Computed values

[MACE-MPA-0 (machine-learned potential)] Ba2BiNbO6 in #123: atomic volume = 16.4 Å3/atom
[r²SCAN+D3(BJ)] ordered WS0.25Se1.5Te0.25 in #8, (100) in-plane biaxial strain of -0.75%: atomic volume = 20.6 Å3/atom
[r2SCAN] L12 In3Y: atomic volume = 24.6 Å3/atom [observed: volume = 24.33 Å³/atom (diffraction)]
[MACE-MPA-0 (machine-learned potential)] Y2SrTiO6 in R32: atomic volume = 15.4 Å3/atom
[PBEsol] ordered Cd0.5Hg0.5Se0.5Te0.5 in #160: atomic volume = 31.4 Å3/atom
[PBEsol] LaAs in P63/mmc, at 1 GPa: atomic volume = 28.7 Å3/atom [observed: LaAs (Fm-3m) at ambient pressure: volume = 28.72 Å³/atom (diffraction)]
[PBE] HfLi2O6W in #146, -4.5% uniaxial deformation along [0001]: atomic volume = 10.7 Å3/atom
[PW91] I2Sr in #225: atomic volume = 43.6 Å3/atom [observed: I2Sr (Pbca): volume = 41.18 Å³/atom (diffraction)]